DFT results

ZnS (P3m1); DFT (r2SCAN); calculated band-gap energy: 2.73 eV [experimental value: ZnS (β, F-43m): band gap = 3.54 eV (300 K)]
In₅Ag (I4/mcm, tetragonal); HSE12; calculated band-gap energy: 0.00 eV
Ga₃Zn₃Cd₂ (R32, rhombohedral), (0001) plane strained biaxially by +3%; optB88-vdW; calculated band-gap energy: 0.00 eV
Mg3Zn2STe4 (R3m); hybrid DFT (HSE06); calculated band-gap energy: 1.67 eV
SiTe₂ (P2₁/c, monoclinic); DFT (PBEsol) (remark: doubtful: it relaxed to a cell whose proportions differ from the given one's by over 8%); calculated band-gap energy: 0.55 eV
InMn₂N (P6₃/mmc, hexagonal); DFT (PBEsol) (remark: not the ground state); calculated band-gap energy: 0.00 eV
SnReTeS₂Se (Cm, monoclinic), (010) plane strained biaxially by -1.5%; DFT (r2SCAN); calculated band-gap energy: 0.00 eV
CoLiC₄O₄ (P-43m, cubic), pressurized to 2 GPa; hybrid DFT (HSE06); calculated band-gap energy: 5.48 eV
In₂Ca (R-3m, rhombohedral); MN15-L; calculated band-gap energy: 0.00 eV
cubic antiperovskite Sr3SiO (Pm-3m); DFT-LDA; calculated band-gap energy: 0.00 eV [experimental value: Sr3SiO (Pnma): optical gap = 0.84 eV (from a Tauc plot for a direct gap, at room temperature, by diffuse reflectance, on a pressed powder)]
AuAsSe (P2₁/m, monoclinic), pressurized to 6 GPa; DFT (PBEsol); calculated band-gap energy: 0.00 eV
TiPt2SSe5 (Cm), on the lattice of HfPt2SSe5; HSE06+D3; calculated band-gap energy: 0.96 eV